Calculated properties

formula, symmetry, case, method, remark, net magnetic moment [μB/atom], expt.
BaIrPdO6, "P312, no. 149", -, BLYP, -, 0.33, -
IrCo2Ga3, "P4/mmm, no. 123", -, r2SCAN, -, 0.20, -
MnNbPt2, "P4/mmm, no. 123", -, HSE06, -, 0.55, -
Ta2CrMn2V, "C2/m, no. 12", -, r2SCAN+rVV10, doubtful, 0.40, -
LaYCo2, "Amm2, no. 38", -, r2SCAN, -, 0.28, -
CeScSi, I4/mmm, -, HSE06, -, 0.66, -
SrCo3AlGa, "P63/mmc, no. 194", -, HSE06, -, 0.83, -
CrRh4, "I4/m, no. 87", -0.5% uniaxial deformation along [100], r2SCAN+rVV10, -, 0.34, -
VFe, "C2/c, no. 15", -, PBEsol, -, 0.36, VFe (Pm-3m): saturation moment per atom 0.41 μB (saturation magnetisation)
Hf4CoAg, "P4/mmm, no. 123", -, PBEsol, -, 0.05, -
B19 TiAu, "Pmma, no. 51", "biaxial ε∥ = +1.5%, (001) plane", MS-PBEl, -, 0.57, -
MnPd5, "P-62m, no. 189", -, vdW-DF2, not the ground state, 0.86, -